First-principles data

* Ga₂Sc₂Mg [#127], Cd at the Ga position, 25% Cd: PBE average DOS within approximately ±0.4 eV of the Fermi level 0.755 states/eV per atom
* ScGdO₃ [#62], (001) slab, 5.4 Å film: r2SCAN magnetic moment per atom 1.40 Bohr magnetons per atom
* GeSSe [#156], free-standing 2D crystal, 1 layer: PBE+D3(BJ) (remark: doubtful) ionisation energy 5.57 eV
* Ru [#225]: LDA cell parameter a 3.738 Å, ρ 12.85 g/cm3, average nearest-neighbor distance ⟨dNN⟩ 2.643 Å, smallest interatomic separation 2.643 Å; vs expt.: Ru (hexagonal close packed, P63/mmc): density 12.2 g/cm³
* GaLuO₃ [#185]: HSE06 computed largest gap near EF 4.623 eV, computed occupied-unoccupied gap 4.623 eV
* Sn₃TiO₈ [#148]: PBEsol formation enthalpy -2.00 eV atom⁻¹
* Li2CuMoWO8 [P1]: PW91 largest atomic spin magnetic moment 0.564 Bohr magnetons
* Fe [#225], (111) slab, 9.8 Å film: SCAN (remark: doubtful: it includes the strain energy of another functional's geometry) surface energy 3.01 J/m²; vs expt.: Fe (Im-3m): mean surface energy 2 J/m²
* D019 SnFe₃: LAK average DOS within approximately ±0.4 eV of the Fermi level 0.491 states/eV per atom, spin polarization P close to the Fermi level -34.92 %, largest atomic spin magnetic moment 2.849 Bohr magnetons; vs expt.: ordered moment 2.27 μB (single crystal, for Fe, 2 K, SQUID saturation magnetisation per Fe)
* Nb₂PbBaO₆ [#123], neutral O vacancy (2-fold site), 40-atom cell, from the pure elements: PBEsol (remark: doubtful) E_form 4.40 eV
* HgTe [F-43m], (110) surface, 11.5 Å film: r2SCAN conduction band minimum below the vacuum level 4.44 eV; vs expt.: HgTe (F-43m): electron affinity 5.5 eV
* MnP-type NiSi: r2SCAN average DOS within approximately ±0.2 eV of the Fermi level 0.271 states/eV per atom
* VTiO₄ [#119], (100) slab, 7.5 Å film: r2SCAN (remark: doubtful: it includes the strain energy of another functional's geometry) surface energy 0.55 J/m²
* AlInO₃ [#160]: r2SCAN (remark: doubtful) reciprocal of the direction-averaged inverse hole effective mass 1.504 mₑ
* Cd₃SeTe₂ [#156], neutral Te vacancy (site 4 of 4), 36-atom cell: PBEsol mean radial displacement of the defect's first coordination shell (positive outward) -0.465 Å, maximum atomic displacement in the host lattice 0.876 Å
* Pt, slab cut parallel to the (001) plane, about 10 Å thick: r2SCAN average DOS within approximately ±0.2 eV of the Fermi level 1.736 states/eV per atom